Simulation summary

Within DFT (LDA), BaPbF₄ in R-3m is found to have a calculated smallest direct gap of 4.755 eV. Sr₂MnCrO₆ in P4/mmm was studied in DFT-PBE, where its V/N equals 11 Å³ per atom. Li8GeO6 in R-3 (on the lattice of Li8SnO6) was studied in DFT-PBEsol (remark: doubtful), where its directionally averaged hole effective mass (harmonic mean) equals 2.857 m_e. Within PET-OMat-S (machine-learned potential), ordered Cd₀.₅Zn₀.₅O in R3m (biaxially strained by -0.5% in the (0001) plane) is found to have a V/N of 15 Å³ per atom. Li₂ThN₂ in P-3 (at 9 GPa) was studied in HSEsol, where its calculated smallest direct gap equals 3.338 eV. Zr₅Sn₃ in P6₃/mcm was studied in PW91, where its calculated bandgap energy equals 0.0 eV. As measured, it has a band gap of 0 eV (a metal, no gap). Within PBE0@PBE, AlBP2 in Pm (+1% uniaxial strain along [001]) is found to have a calculated smallest direct gap of 1.954 eV. TaSnPt₂S₈ in P2/m was studied in PET-OMat-S (machine-learned potential) (remark: doubtful: it includes the strain energy of another functional's geometry), where its ΔEf equals -0.5 eV atom⁻¹.